When trigonal ordered Hg0.5Zn0.5Se (P-3m1) is calculated with DFT-HSE06, the theoretical smallest direct gap is 1.213 eV.
When monoclinic ordered Sn1.5Ge0.5SiN4 (Pm) (+1% biaxial strain in the (001) plane) is calculated with DFT-PBE, the mean electron effective mass is 0.22 electron masses.
When rhombohedral ordered LiTa0.5Nb0.5O3 (R3) is calculated with HSE06@PBE, the theoretical band gap is 5.51 eV.
We ran MACE-MPA-0 (machine-learned potential) on tetragonal Sc3YLa2O9 (P4/mmm) and found that its lowest optical phonon at the zone centre (negative if imaginary) is -195.5 cm⁻¹.
When CuPt-ordered Ga0.5Al0.5As (R3m) is calculated with DFT-PBE, the hole mass (harmonic mean over directions) is 0.150 m_e.
Experimentally, TaYO4 (M' monoclinic, P2/c) has a formation enthalpy of -2067 kJ/mol (powder, 298 K, oxide melt solution calorimetry with literature oxide enthalpies). We ran SevenNet-l3i5 (machine-learned potential) on monoclinic TaYO4 (P2_1/c) and found that its formation energy is -3.19 eV per atom.
We ran DFT-PBEsol on L11 PtCo (R-3m) (-4.5% uniaxial strain along [0001], other dimensions held) (remark: doubtful) and found that its energy relative to the unstrained cell is 41.45 meV/atom.
When orthorhombic MoNb3CN3 (Pmm2) is calculated with DFT-r2SCAN, the density of states within about 0.2 eV of the Fermi level is 0.431 states/eV per atom.
We ran DFT-PBE on trigonal ordered Cd0.25Zn0.75S0.5Se0.5 (P3m1) (on the lattice of MgZn3S2Se2) and found that its theoretical band gap is 0.82 eV.
As measured, NbRbO3 (Amm2) has a = 3.994, b = 5.822, c = 5.865 Å (orthorhombic perovskite, single crystal, 293 K, single-crystal XRD, on the paper's own axes). When perovskite-type NbRbO3 (Amm2) is calculated with DFT-PBEsol, the lattice constant a is 3.985 Å, the lattice constant b is 5.793 Å, the lattice constant c is 5.820 Å, the density is 5.595 g/cm³, the mean distance to the nearest neighbour is 2.081 Å and the shortest distance from O to its first shell of neighbours is 1.868 Å.
When monoclinic NbHf5C6 (C2/m) (+2.4% biaxial strain in the (001) plane) is calculated with DFT-PBEsol, the density of states within about 0.4 eV of the Fermi level is 0.198 states/eV per atom.
When trigonal PtSnTaS6 (P3m1) (at 3 GPa) is calculated with DFT (LDA), the volume is 18.0 Å³ per atom.
In experiments on AlCo2Ti (Fm-3m), the formation enthalpy is -220 kJ/mol (powder, 298 K, high-temperature direct synthesis calorimetry). When tetragonal AlCo2Ti (P4/mmm) is calculated with MACE-MPA-0 (machine-learned potential), the formation energy is -0.55 eV per atom.
We ran MACE-MPA-0 (machine-learned potential) on orthorhombic Si3GeSn2 (Imm2) and found that its shear modulus (Hill average) is 29.16 GPa, its Young's modulus (Hill average) is 76.68 GPa, its Poisson's ratio (Hill average) is 0.315, its Vickers hardness (empirical estimate) is 4.404 GPa, its longitudinal speed of sound in a polycrystal is 5.015 km/s and its transverse speed of sound in a polycrystal is 2.608 km/s.
When tetragonal ordered Zr0.5Ti0.5PdSn (P-4m2) (at 2 GPa) is calculated with DFT-r2SCAN, the lowest optical phonon at the zone centre (negative if imaginary) is 103.4 cm⁻¹.
As measured, Ga2Y (P6/mmm) has a volume of 21.05 Å³/atom (diffraction). When hexagonal Ga2Y (P6/mmm) is calculated with PET-OMAD-S (machine-learned potential), the volume is 20.2 Å³ per atom.
We ran MACE-MPA-0 (machine-learned potential) on zinc-blende ScN and found that its shear modulus (Hill average) is 40.68 GPa, its Young's modulus (Hill average) is 111.4 GPa, its elastic constant C11 is 174.6 GPa, its elastic constant C12 is 125.4 GPa, its elastic constant C44 is 57.00 GPa and its Poisson's ratio (Hill average) is 0.369.
When hexagonal ScSrGeH (P-6m2) is calculated with PET-OMat-S+D3(BJ) (machine-learned potential), the volume is 20.2 Å³ per atom.
We ran DFT-PBE on orthorhombic ScGdO3 (-3% uniaxial strain along [100]) and found that its net magnetic moment is 1.40 μB per atom.
We ran AM05 on trigonal Mo3ZrN4 (P-3m1) (P3m1 order with 12% unlike pairs) (remark: doubtful: it includes the strain energy of another functional's geometry) and found that its energy relative to the P-3m1 order is 0.032 meV/atom.
When K2SrNiN6O12 (Fm-3) at ambient pressure is measured, the volume is 13.18 Å³/atom (diffraction). We ran MACE-MPA-0 (machine-learned potential) on K2SrNiN6O12 (Fm-3) (at 4.5 GPa) and found that its volume is 12.6 Å³ per atom.
When rhombohedral TaBiCd2O6 (R-3) (-3% biaxial strain in the (0001) plane) is calculated with HSE06@PBE, the theoretical smallest direct gap is 3.262 eV.
We ran PET-MAD-S 1.6 (machine-learned potential) on orthorhombic VTaSe5 (Pmm2) and found that its lowest optical phonon at the zone centre (negative if imaginary) is 22.19 cm⁻¹.
We ran PET-MAD-S 1.6 (machine-learned potential) on trigonal ordered In0.5Ga0.25Al0.25Sb (P3m1) (+1.2% biaxial strain in the (0001) plane) and found that its energy relative to the unstrained cell is 2.917 meV/atom and its mean in-plane stress, positive in tension is 1.191 GPa.